| Crystal | Symmetry | Case | Functional | Remark | Result | lab value |
|---|---|---|---|---|---|---|
| orthorhombic YGaAl2N4 | Pmm2, orthorhombic | +1.2% axial strain in the [010] direction | DD-r2SCANH | - | computed bandgap energy 3.61 eV | - |
| monoclinic YAlN2 | P2/m, monoclinic | using the ScAlN2 cell parameters | HISS | - | computed direct band gap 1.832 eV | - |
| hexagonal ordered VSe1.5Te0.5 | P-6m2, hexagonal | - | HSE06+D3(BJ) | - | N(E) within ~0.4 eV of EF 0.143 states/eV per atom; degree of spin polarisation around EF 0.28 %; highest spin magnetic moment among all atomic sites 1.304 μ_B | - |
| tetragonal ordered Sr0.5Ca0.5O | I41/amd, tetragonal | - | rigid-ion Morse (force field) | - | lowest optical phonon frequency at Γ (imaginary shown as negative) 109.9 cm⁻¹ | - |
| tetragonal ordered InP0.6As0.4 | I-4m2, tetragonal | - | PBEsol+D3(BJ) | doubtful: the gap is so narrow that the bands may be inverted | electron effective mass 0.02 m_e | - |
| RuB2-type osmium diboride | - | at 3 gigapascals | PET-OMat-S (machine-learned potential) | - | V/N 9.2 Å³ per atom | OsB2 (Pmmn) at ambient pressure: volume 9.18 Å³/atom (diffraction) |
| orthorhombic Sc2AgZn | Cmcm, orthorhombic | - | DFT-PBEsol | - | Debye temperature from elastic wave velocities 296.4 K | - |
| rhombohedral Ba2CuO2F | R-3m, rhombohedral | - | optB86b-vdW | - | V/N 21.4 Å³ per atom | - |
| rhombohedral ordered Cd0.5Zn0.5Te | R3m, rhombohedral | - | vdW-DF-C09 | - | V/N 31.7 Å³ per atom | - |
| monoclinic K2HSeI | P21/m, monoclinic | - | DFT-PBEsol | - | bulk modulus B0 13 GPa | - |
| trigonal Ga3AlN3P | P3m1, trigonal | - | DFT-HSE06 | without LO-TO splitting | highest Γ-point phonon frequency 737 cm⁻¹ | - |
| orthorhombic Y2Ti3MnAl4C2 | Fmmm, orthorhombic | - | r2SCAN+rVV10 | not the ground state | V/N 16.7 Å³ per atom | - |
| MgLa2 | Cmcm | -0.5% biaxial strain in the (001) plane | DFT-r2SCAN | - | lowest optical phonon frequency at Γ (imaginary shown as negative) 22.89 cm⁻¹ | - |
| tetragonal MgZr2Rh | P4mm, tetragonal | +1.5% axial strain in the [110] direction | DFT-HSE06 | - | V/N 19.7 Å³ per atom | - |
| tetragonal GaAl4As2P3 | I-4m2, tetragonal | - | TM | - | ΔEf -0.45 eV per atom | - |
| monoclinic Ta2Nb7 | C2/m, monoclinic | +2% biaxial (100) strain at constant perpendicular cell length | DFT-PBEsol | - | N(E) within ~0.2 eV of EF 1.500 states/eV per atom; energy relative to the unstrained structure 16.63 meV per atom; avg. in-plane stress (+ = tension) 7.190 GPa | - |
| HfNb5Pd2 | Immm | - | SCAN+rVV10 | - | N(E) within ~0.4 eV of EF 0.991 states/eV per atom | - |
| BaFeO3 | Pm-3m | -2.25% biaxial strain in the (001) plane, other dimensions held | PBEsol+SOC | - | total magnetic moment per atom 0.69 μB per atom | unstrained BaFeO3 (cubic perovskite, Pm-3m): saturation moment per atom 0.7 μB (powder, in a saturating field, magnetisation) |
| rhombohedral GaAl3BAs5 | R3m, rhombohedral | using the InAl3BAs5 cell parameters | GW (G0W0 from r2SCAN) | - | computed bandgap energy 0.94 eV | - |
| orthorhombic CsH2I | Pmmn, orthorhombic | +2.4% (001) biaxial strain | DFT (LDA) | - | V/N 28.3 Å³ per atom | - |
| tetragonal Nb2Si | I4/mcm, tetragonal | - | BLYP | - | V/N 17.1 Å³ per atom | - |
| AuIn2 | P4/mmm | - | DFT-PBEsol | doubtful | ⟨vF⟩ 10.14 10⁵ m/s | - |
| rhombohedral Bi2S2Se | R-3m, rhombohedral | - | LDA (VWN) | - | directionally averaged hole effective mass (harmonic mean) 0.721 m_e | - |
| BaY3Al8 | P3m1 | - | DFT-r2SCAN | - | room-temperature resistivity 48.9 μΩ-cm | - |